{"compound": "NbV2B2", "space_group": "P4/mbm", "method": "r²SCAN", "volume [Å³ per atom]": 11}
{"compound": "FeKSi2O6", "space_group": "No. 1", "method": "r²SCAN+U", "volume [Å³ per atom]": 15}
{"compound": "Ta2TbB6", "space_group": "No. 191", "method": "GGA-PBE", "volume [Å³ per atom]": 10}
{"compound": "ZnLi2O2", "space_group": "No. 24", "method": "r²SCAN", "volume [Å³ per atom]": 10}
{"compound": "Fe2K4O3", "space_group": "No. 40", "method": "r²SCAN", "volume [Å³ per atom]": 21}
{"compound": "PtRaF6", "space_group": "No. 148", "method": "r²SCAN+rVV10", "volume [Å³ per atom]": 15}
{"compound": "S2I", "space_group": "No. 50", "method": "r²SCAN+D4", "volume [Å³ per atom]": 40}
{"compound": "Hf3Pt3Sb4", "space_group": "I-43d", "method": "r²SCAN", "volume [Å³ per atom]": 21}
{"compound": "V4IrPtB4", "space_group": "Immm", "method": "r²SCAN", "volume [Å³ per atom]": 10}
{"compound": "ScMnO3", "space_group": "No. 148", "method": "r²SCAN+U", "volume [Å³ per atom]": 11}
{"compound": "CuCaSb", "space_group": "No. 194", "method": "r²SCAN", "volume [Å³ per atom]": 23, "measured": "volume = 23.29 Å³/atom (diffraction)"}
{"compound": "NiK2P2", "space_group": "No. 62", "method": "r²SCAN", "volume [Å³ per atom]": 24, "measured": "NiK2P2 (Cmcm): volume = 24.76 Å³/atom (diffraction)"}